Calculated properties

compound  symmetry  case  functional  remark  ionization energy [eV]  experiment
rhombohedral antimony(III) selenide  -  two-dimensional structure, 2-layer  rev-vdW-DF2  -  5.37  Sb2Se3 (orthorhombic, Pbnm setting, Pnma): ionisation energy = 5.13 eV ((100) face, XPS valence band edge and secondary electron cut-off)
rutile magnesium difluoride(001) slab  -  6.2 Å slab  LDA  -  8.43  -
SnPt₂Se₆ (tin platinum selenide)  C2/m, No. 12  two-dimensional structure, 1L  LDA  -  5.63  -
GeSb2Se4  R3m  sheet, 1 layer  PBE  doubtful  4.83  -
ordered CdSe₀.₅Te₀.₅(112̄0) slab  R3m, No. 160  4.5 Å slab  PBE+D3  -  5.53  -
ScZnAlO₄ (scandium zinc aluminum oxide)  R3m, No. 160  (112̄0) surface, 6.4 Å slab  r2SCAN  -  6.36  -
zinc blende indium mononitride(110) slab  -  10.6 Å slab  LDA  -  5.54  -
Na₃YCl₆ (sodium yttrium chloride)  R3̄, No. 148  (112̄0) surface, 10.5 Å slab  HSE06@PBE  -  8.05  -
1T-hafnium(IV) sulfide  P3̄m1, No. 164  two-dimensional structure, 1L  PBE+D3(BJ)  -  6.33  -
Ga3AlN4  P3m1  (11-20) surface, 6.3 Å film  PBEsol  -  5.92  -
ordered Ge₀.₂₅Si₀.₇₅(110) slab  Cmcm, No. 63  6.3 Å thick hydrogen-passivated film  HSE06@PBE  -  5.15  -
SrHfO3  Pnma  (100) surface, 8.6 Å film  LDA  -  5.96  -
BeCdZnSe₃ (beryllium cadmium zinc selenide)  P3m1, No. 156  (112̄0) surface, 7.9 Å slab  r2SCAN  -  6.07  -
Li₂HCl(112̄0) slab  R3̄m, No. 166  11.6 Å slab  r2SCAN  -  5.66  -
cubic boron monoarsenide(110) slab  -  8.4 Å slab  LDA  -  5.44  -
3R-AgRhO₂(112̄0) slab  -  6.2 Å slab  HSE06  -  5.41  -